Calculated properties

DFT-r2SCAN gives YMn2Co2 (I4/mmm) (biaxially strained by -0.5% in the (110) plane) (remark: doubtful) a net moment of 0.00 μB/atom. DFT-PBEsol gives Zn2Sb2O7 (C2/m) (uniaxially strained by -1.2% along [001]) a computed band gap of 1.39 eV. DFT-HSE06 gives tetragonal barium tungstate (uniaxially strained by -3.6% along [001]) a volume of 16.7 Å³/atom. PET-OMat-S (machine-learned potential) predicts that m-lanthanum niobate (remark: doubtful: the cell is unstable against strain in DFT) has a bulk modulus of 109 GPa. As measured, LaNbO4 (C2/c) has a bulk modulus of 111 GPa (high-pressure study to 3.3 GPa). PBEsol+DMFT gives WRu4Co3 (Cmm2) (at 1.5 GPa) a computed band gap of 0.00 eV. PET-OMAD-S (machine-learned potential) predicts that Pb4SSeTe2 (Fmmm) has a bulk modulus of 46 GPa. DFT-HSE06 gives Ga4AlInN6 (Cmmm) a computed smallest direct gap of 2.711 eV. GW (G0W0 from HSE06) gives Ti4Co3IrP4 (P-43m) an onset of strong absorption (10 per μm) of 2.596 eV, a reflectance at 589 nm of 42.49 %, a refractive index at 589 nm of 4.745, an extinction coefficient at 589 nm of 0.006, a refractive index at 193 nm of 1.788 and an extinction coefficient at 193 nm of 2.069. DFT-PBEsol gives PtCd3 (I4/mmm) a density of states within about 0.2 eV of the Fermi level of 0.289 states/eV per atom, a mean Fermi velocity of 10.04 10⁵ m/s, a shear modulus (Hill average) of 34.28 GPa, a Young's modulus (Hill average) of 93.70 GPa, an elastic constant C11 of 142.2 GPa and an elastic constant C12 of 115.5 GPa. rev-vdW-DF2 gives RuNiCuAl (P4mm) (remark: doubtful: it includes the strain energy of another functional's geometry) an energy of formation of -0.07 eV/atom. DFT-PBEsol gives TiWAl10 (P312) (biaxially strained by +1% in the (0001) plane) a lattice constant a of 4.951 Å, a lattice constant c of 8.909 Å, a density of 4.403 g/cm³, a mean distance to the nearest neighbour of 2.757 Å, a shortest distance from Ti to its first shell of neighbours of 2.788 Å and a longest distance from Ti to its first shell of neighbours of 2.859 Å. HSE06@PBE gives Mg2SiGeO6 (P1) a computed band gap of 2.51 eV.